With r2SCAN+rVV10, we obtain for C10H10O2S2 in C2/c (-0.75% biaxial strain in the (010) plane) an average volume per atom of 10.0 Å^3/atom. Experiment gives unstrained C10H10O2S2 (C2/c) a volume of 10.54 Å³/atom (153 K, diffraction).
With HSE06, we obtain for Cd2Al3 in P-3m1 an average volume per atom of 21.8 Å^3/atom.
With LDA, we obtain for cubic BiTiBaNaO6 in F-43m (+1% isotropic strain within the (001) plane) an average volume per atom of 13.1 Å^3/atom.
With LDA, we obtain for hexagonal LuTlTe2 in P6_3/mmc an average volume per atom of 30.9 Å^3/atom.
Calculations on orthorhombic Pb3HgSe2Te2 in Cmmm (+1.2% isotropic strain within the (010) plane) with r2SCAN yield an average volume per atom of 31.5 Å^3/atom.
Calculations on hexagonal HgO in P6_3mc with SCAN yield an average volume per atom of 17.5 Å^3/atom. Measurements on HgO (Imm2) find a volume of 16.13 Å³/atom (diffraction).
With rMS-RPBEl, we obtain for trigonal Sn2AgPd2Au in P3m1 an average volume per atom of 17.8 Å^3/atom.
With r2SCAN, we obtain for monoclinic ordered Sc2S0.5Se2.5 in C2/m an average volume per atom of 23.9 Å^3/atom.